First-principles data

At the r²SCAN+U level, orthorhombic W2SiO6 (Pnma, no. 62) shows a maximum local magnetic moment of 0.76 μ_B, a μ0M of 0.00 T and an E(lowest non-FM order) − E(FM) of -125 meV per magnetic atom.
At the r²SCAN+U level, tetragonal WMo2O6 (I4/m, no. 87) shows a maximum local magnetic moment of 1.69 μ_B, a μ0M of 0.00 T and an E(lowest non-FM order) − E(FM) of -33 meV per magnetic atom.
According to r²SCAN, tetragonal SrCe2O4 (I-42d, no. 122) (remark: the magnetic order is undecided) has a maximum local magnetic moment of 0.93 μ_B, a μ0M of 0.22 T and an E(lowest non-FM order) − E(FM) of 1 meV per magnetic atom.
According to r²SCAN, hexagonal Ru3Ge (P63/mmc, no. 194) has a maximum local magnetic moment of 0.67 μ_B, a μ0M of 0.44 T, an abs((N_↑ − N_↓)/(N_↑ + N_↓)) at EF of 30 % and an E(lowest non-FM order) − E(FM) of 27 meV per magnetic atom.
According to r²SCAN+U, orthorhombic NiSbAsO4 (Pbam, no. 55) has a maximum local magnetic moment of 1.70 μ_B, a μ0M of 0.00 T and an E(lowest non-FM order) − E(FM) of -7 meV per magnetic atom.
According to r²SCAN, tetragonal Co3Ir8Ge4 (P4/mmm, no. 123) (remark: the magnetic order is undecided) has a maximum local magnetic moment of 1.97 μ_B, a μ0M of 0.42 T, an abs((N_↑ − N_↓)/(N_↑ + N_↓)) at EF of 61 % and an E(lowest non-FM order) − E(FM) of 0.0 meV per magnetic atom.
At the r²SCAN+U level, Ca3VO4 (I4/mmm) shows a maximum local magnetic moment of 2.26 μ_B, a μ0M of 0.00 T and an E(lowest non-FM order) − E(FM) of -53 meV per magnetic atom.
According to r²SCAN, CsCa2La2BiFe2TiO12 (P-1) (remark: the magnetic order is undecided) has a maximum local magnetic moment of 3.86 μ_B, a μ0M of 0.19 T and an E(lowest non-FM order) − E(FM) of -164 meV per magnetic atom.
According to r²SCAN, HfFe8Si4 (Immm) has a maximum local magnetic moment of 2.85 μ_B, a μ0M of 0.00 T, an abs((N_↑ − N_↓)/(N_↑ + N_↓)) at EF of 0.00 % and an E(lowest non-FM order) − E(FM) of -47 meV per magnetic atom.
According to r²SCAN, tetragonal Na2Mn13Ge3 (I4/mmm, no. 139) (remark: the magnetic order is undecided) has a maximum local magnetic moment of 3.84 μ_B, a μ0M of 0.45 T and an abs((N_↑ − N_↓)/(N_↑ + N_↓)) at EF of 20 %.
According to r²SCAN, tetragonal Fe26Pt3 (I4/mmm, no. 139) (remark: the magnetic order is undecided) has a maximum local magnetic moment of 3.11 μ_B, a μ0M of 2.33 T, an abs((N_↑ − N_↓)/(N_↑ + N_↓)) at EF of 62 % and an E(lowest non-FM order) − E(FM) of 1 meV per magnetic atom.
According to r²SCAN+U, Ba4Mn3Po(PO4)8 (P-1) (remark: the magnetic order is undecided) has a maximum local magnetic moment of 2.61 μ_B, a μ0M of 0.05 T and an E(lowest non-FM order) − E(FM) of -3 meV per magnetic atom.
According to r²SCAN, tetragonal NbCo4Sb2Te2 (P42/m, no. 84) has a maximum local magnetic moment of 1.60 μ_B, a μ0M of 0.00 T and an abs((N_↑ − N_↓)/(N_↑ + N_↓)) at EF of 0.00 %.
At the r²SCAN level, Li8InO6 (R-3) shows a maximum local magnetic moment of 0.15 μ_B, a μ0M of 0.09 T and an abs((N_↑ − N_↓)/(N_↑ + N_↓)) at EF of 100 %.
According to r²SCAN+rVV10, trigonal Hf4Te9 (P-3m1, no. 164) (remark: the magnetic order is undecided) has a maximum local magnetic moment of 0.08 μ_B, a μ0M of 0.01 T, an abs((N_↑ − N_↓)/(N_↑ + N_↓)) at EF of 19 % and an E(lowest non-FM order) − E(FM) of 0.7 meV per magnetic atom.
At the r²SCAN level, Sr9Ru16O48(O2)2 (P-1) shows a maximum local magnetic moment of 1.41 μ_B, a μ0M of 0.00 T and an E(lowest non-FM order) − E(FM) of -203 meV per magnetic atom.
According to HSE, monoclinic La2FeGaO6 (P21/c, no. 14) has a maximum local magnetic moment of 4.02 μ_B, a μ0M of 0.00 T and an E(lowest non-FM order) − E(FM) of -16 meV per magnetic atom.
According to r²SCAN, Ta (P6/mmm) (remark: the magnetic order is undecided) has a maximum local magnetic moment of 0.07 μ_B, a μ0M of 0.02 T, an abs((N_↑ − N_↓)/(N_↑ + N_↓)) at EF of 6 % and an E(lowest non-FM order) − E(FM) of 0.0 meV per magnetic atom.
At the r²SCAN level, PaNi5 (F-43m) shows a maximum local magnetic moment of 0.29 μ_B, a μ0M of 0.13 T and an abs((N_↑ − N_↓)/(N_↑ + N_↓)) at EF of 71 %.
Experiment gives La2CoMnO6 (P21/c) a saturation moment per atom of 0.568 μB (powder, 5 K, vibrating-sample magnetometry at 5 T). According to HSE, double perovskite lanthanum cobalt manganese oxide (P21/c, no. 14) has a maximum local magnetic moment of 2.70 μ_B, a μ0M of 0.59 T and an E(lowest non-FM order) − E(FM) of 20 meV per magnetic atom.
In experiments on CuSO4 (Pnma), the ordered moment is 0.8 μB (CuSO4 type, for Cu, neutron diffraction). According to r²SCAN+rVV10, chalcocyanite (copper sulphate) has a maximum local magnetic moment of 0.71 μ_B, a μ0M of 0.00 T and an E(lowest non-FM order) − E(FM) of -12 meV per magnetic atom.
According to HSE, rhombohedral nickel(II) stannate (R32, no. 155) has a maximum local magnetic moment of 1.71 μ_B, a μ0M of 0.00 T and an E(lowest non-FM order) − E(FM) of -2 meV per magnetic atom.
According to HSE, MgFeO2 (I41/amd) has a maximum local magnetic moment of 3.44 μ_B, a μ0M of 0.00 T and an E(lowest non-FM order) − E(FM) of -34 meV per magnetic atom.
According to r²SCAN+rVV10, monoclinic Rb6PtAu5SnSb3 (Pm, no. 6) has a maximum local magnetic moment of 0.27 μ_B, a μ0M of 0.00 T and an E(lowest non-FM order) − E(FM) of -53.7 meV per magnetic atom.
According to r²SCAN+U+rVV10, triclinic Li4Cr5F30 (P-1, no. 2) (remark: the magnetic order is undecided) has a maximum local magnetic moment of 0.87 μ_B, a μ0M of 0.11 T and an E(lowest non-FM order) − E(FM) of 1 meV per magnetic atom.
At the r²SCAN+U level, triclinic Ca2CuMoO6 (P-1, no. 2) shows a maximum local magnetic moment of 0.65 μ_B, a μ0M of 0.00 T and an E(lowest non-FM order) − E(FM) of -20.8 meV per magnetic atom.
At the r²SCAN+rVV10 level, monoclinic NbMo2O8 (C2/m, no. 12) (remark: the magnetic order is undecided) shows a maximum local magnetic moment of 0.12 μ_B, a μ0M of 0.03 T and an abs((N_↑ − N_↓)/(N_↑ + N_↓)) at EF of 20 %.
According to r²SCAN, monoclinic V4CoNi3Cu4 (P2/m, no. 10) has a maximum local magnetic moment of 0.83 μ_B.
At the r²SCAN level, orthorhombic MnNi23Sn8 (Amm2, no. 38) shows a maximum local magnetic moment of 3.59 μ_B, a μ0M of 0.13 T, an abs((N_↑ − N_↓)/(N_↑ + N_↓)) at EF of 8 % and an E(lowest non-FM order) − E(FM) of 4 meV per magnetic atom.
At the r²SCAN level, rhombohedral Fe7Rh6 (R-3, no. 148) shows a maximum local magnetic moment of 3.24 μ_B, a μ0M of 1.76 T, an abs((N_↑ − N_↓)/(N_↑ + N_↓)) at EF of 31 % and an E(lowest non-FM order) − E(FM) of 48 meV per magnetic atom.
At the r²SCAN+rVV10 level, Ruddlesden-Popper K3Mn2F7 shows a maximum local magnetic moment of 4.18 μ_B, a μ0M of 0.00 T and an E(lowest non-FM order) − E(FM) of -47.9 meV per magnetic atom.
At the r²SCAN level, monoclinic Na8Ta9N18 (C2/m, no. 12) (remark: the magnetic order is undecided) shows a maximum local magnetic moment of 0.14 μ_B, a μ0M of 0.02 T and an abs((N_↑ − N_↓)/(N_↑ + N_↓)) at EF of 23 %.